With r2SCAN+SOC, we obtain for KGa(SeO4)2 [C2/m] a r2SCAN gap with the coupling of 3.75 eV.
Calculations on ilmenite-type ZnSiO3 [R-3] with r2SCAN+SOC yield a r2SCAN gap with the coupling of 4.72 eV.
Calculations on monoclinic Cs2Rb3InBr6 [C2/m, no. 12] with r2SCAN+SOC yield a r2SCAN gap with the coupling of 3.57 eV.
With r2SCAN+SOC, we obtain for monoclinic Fr2Mg3H8 [C2/m, no. 12] a r2SCAN gap with the coupling of 2.83 eV.
Calculations on trigonal TlAsTeO6 [P312, no. 149] with r2SCAN+SOC yield a r2SCAN gap with the coupling of 2.49 eV.
Calculations on triclinic K4HfS4 [P-1, no. 2] with r2SCAN+SOC yield a r2SCAN gap with the coupling of 3.64 eV.
Calculations on rhombohedral RbCa2NpO6 [R3, no. 146] with r2SCAN+SOC yield a r2SCAN gap with the coupling of 1.31 eV.
With r2SCAN+SOC, we obtain for CuInTe2 [I-42d] a r2SCAN gap with the coupling of 0.30 eV. Experiment gives it a band gap of 0.95 eV.